Calculated properties

Crystal, Space group, Functional, Result, lab value
Si(CN2)2 (silicon dicarbodiimide), P-4n2, PBE, D_calc 1.27 g/cm³; cohesive energy (E_coh) 6.08 eV/atom, -
La3ONSe2, C2/m, r2SCANh, total magnetic moment per atom 0.0 μ_B/atom, -
β-gallium(II) sulfide, P6_3/mmc, HSE06, calculated minimum direct band gap 2.76 eV, "smallest direct gap = 2.79 eV (powder, diffuse reflectance)"
CuPa2O6, Immm, r2SCAN, "V_avg (vs. Li, lower cutoff 0.05 V) 0.64 V; Li storage capacity down to 0.05 V 517 mAh/g; volume expansion on discharge to 0.05 V vs. Li metal 54 %", -
Si2O3F2, Fdd2, r2SCAN, ΔE_f -3.1 eV/atom, -
Ca3MnO4, C2/m, r2SCAN+U, ΔE_f -2.9 eV/atom, -
6R-PbI2, R-3m, vdW-DF-cx, total magnetic moment per atom 0.0 μ_B/atom, -
Cs4Ni3IrO8, C2/m, r2SCAN, ΔE_f -1.3 eV/atom, -
HgCd2F6, I4/mmm, HSE06, total magnetic moment per atom 0.0 μ_B/atom, -
K2ZnSiTe4, C2, HSE06, calculated E_g 2.2 eV, -
Cs5Cd3Tl10, Amm2, r2SCAN+rVV10, D_calc 7.54 g/cm³; energy above the lowest-energy combination of other phases 8 meV atom⁻¹; cohesive energy (E_coh) 1.92 eV/atom; D(E_F) 0.21 per eV per atom, -
Si2O3Br2, R3, r2SCAN+rVV10, ΔE_f -2.2 eV/atom, -